Calculated properties

According to DFT-PBEsol, barium tantalum tin oxide (Ba2TaSnO6) in P4/mmm (biaxial ε∥ = +1.5%, (001) plane) has a calculated band gap of 0.00 eV.

At the GW (G0W0 from PBE) level, 3C-SiC in F-43m (+3% biaxial strain in the (110) plane, other dimensions held) shows a calculated smallest direct gap of 5.165 eV. As measured, unstrained SiC (cubic, F-43m) has a smallest direct gap of 6.0 eV (300 K).

According to vdW-DF, TaV2MoCN3 in P3m1 has a density of states at the Fermi level of 0.299 states/eV per atom.

At the DFT-PBE level, MgSiSb2 in Pna21 shows a mean electron effective mass of 0.08 m_e.

At the DFT-PBE level, intermetallic W2IrAg in Pmm2 (pressure: 6 GPa) shows a volume of 15.3 Å³/atom.

At the DFT-PBE level, Ti2O3 in R-3m (at 3 GPa) (remark: doubtful) shows a mean electronic relative permittivity of 4.936. When Ti2O3 (R-3c) at ambient pressure is measured, the electronic permittivity is 27.7 (along c, IR reflectance oscillator fit).

According to DFT-PBE, LiHg in R-3m (remark: doubtful) has a mean Fermi velocity of 10.87 10⁵ m/s.

At the DFT-PBEsol level, Li2AgAl in F-43m (on the lattice of Li2AgIn) shows a density of states within about 0.2 eV of the Fermi level of 0.349 states/eV per atom, a mean Fermi velocity of 9.501 10⁵ m/s, a shear modulus (Hill average) of 22.85 GPa, a Young's modulus (Hill average) of 55.09 GPa, an elastic constant C11 of 45.35 GPa and an elastic constant C12 of 24.13 GPa.

According to PW91, a freestanding sheet of BiSbSeTe2 (+1.5% in-plane uniaxial strain perpendicular to the shortest lattice vector) has a hole mass (harmonic mean over directions) of 0.578 m_e.

At the PBE+D3(BJ) level, InBNAs in Cm shows a density of 5.217 g/cm³, a mean distance to the nearest neighbour of 1.735 Å, a lattice constant a of 4.287 Å, a lattice constant b of 6.104 Å, a lattice constant c of 5.545 Å and a β of the conventional cell of 109.7 °.

According to PET-OMat-S (machine-learned potential), Sc2In2AlN5 in R3m (remark: without LO-TO splitting) has a highest zone-center phonon frequency of 642 cm-1.

According to DFT-r2SCAN, indium gallium antimonide (In2GaSb3) in P3m1 (remark: without LO-TO splitting) has a highest zone-center phonon frequency of 214 cm-1.

At the DFT-PBE level, cubic BaTiO3 (remark: without LO-TO splitting) shows a highest zone-center phonon frequency of 452 cm-1. Measurements on BaTiO3 (tetragonal perovskite, P4mm) find a highest zone-centre phonon of 520 cm⁻¹ (powder, 300 K, Raman spectroscopy).

According to DFT-r2SCAN, anti-CdCl2-type Cs2O in R-3m (-1.2% biaxial strain in the (0001) plane) has an energy relative to the unstrained cell of 0.851 meV/atom and a mean in-plane stress, positive in tension of -0.328 GPa.

At the rVV10 level, NbW3Se8 in P-6m2 (+3% biaxial strain in the (0001) plane, other dimensions held) (remark: without LO-TO splitting) shows a highest zone-center phonon frequency of 283 cm-1.

According to DFT-PBE, cesium rubidium tin fluoride (CsRbSnF6) in P-3m1 (P-3m1 atomic arrangement with 100% mixed pairs) (remark: doubtful: it includes the strain energy of another functional's geometry) has an energy relative to the P3m1 order of 0.037 meV/atom.

According to rVV10, ScBN2 in P-6m2 has a density of 3.061 g/cm³, a mean distance to the nearest neighbour of 1.866 Å, a lattice constant a of 3.232 Å, a lattice constant c of 5.023 Å and a mean distance from the Sc site to its 3 nearest neighbours of 1.866 Å.

At the DFT-PBEsol level, tungsten molybdenum nitride (W2MoN3) in P-6m2 (under biaxial strain of +2% in the (0001) plane, other dimensions fixed) shows a mean distance to the nearest neighbour of 2.178 Å, a shortest distance from W to its first shell of neighbours of 2.153 Å and a longest distance from W to its first shell of neighbours of 2.205 Å.

According to PBE+D3(BJ), InGa7Se8 in P3m1 has a hole mass (harmonic mean over directions) of 0.184 m_e.

At the DFT-PBE level, aluminum telluride (Al6Te7) in P2_1/m shows a formation energy of -0.26 eV/atom.

At the DFT-PBE level, HfGeO4 in Pnc2 (remark: doubtful) shows a mean distance from the Hf site to its 6 nearest neighbours of 2.096 Å.

At the DFT-PBEsol level, CaZnC2O6 in R-3 (remark: without LO-TO splitting) shows a highest zone-center phonon frequency of 1413 cm-1.

According to DFT-PBEsol, intermetallic RuCoNi in P2_1/m (biaxial ε∥ = +0.5%, (100) plane) has a longest distance from Co to its first shell of neighbours of 2.568 Å and a strain normal to the (100) plane of -0.338 %.

According to LAK, intermetallic RuCuAl4 in Cmmm (biaxial ε∥ = -1.5%, (100) plane) has a density of states within about 0.2 eV of the Fermi level of 0.286 states/eV per atom.

According to PET-OMAD-S (machine-learned potential), nickel selenide (NiSe) in Fm-3m has a volume of 14.7 Å³/atom. Experimentally, NiSe (P63/mmc) has a volume of 15.51 Å³/atom (diffraction).

According to HSEsol, strontium iron bismuth oxide (Sr2FeBiO6) in P4/mmm has a largest spin moment on one atom of 4.123 μB.

At the HSE06@PBE level, a freestanding sheet of Hf2ZrS4Se2 shows an ionization energy of 6.51 eV.

According to MACE-MPA-0 (machine-learned potential), intermetallic FeNi2Cu in R3m has a bulk modulus of 167 GPa.

At the DFT-r2SCAN level, Hf2Zr2C3N in R-3m (remark: doubtful: it includes the strain energy of another functional's geometry) shows a formation energy of -1.39 eV/atom.

According to PBEsol+D3(BJ), GaAlAsBi in Pmm2 has a calculated band gap of 0.00 eV.

According to DFT-r2SCAN, Pd3Ni4Ge4Si in I4mm (+1% biaxial strain in the (001) plane) has a volume of 13.9 Å³/atom.

At the DFT-PBEsol level, Pd2Ni6GeSi3 in Pm shows a volume of 11.8 Å³/atom.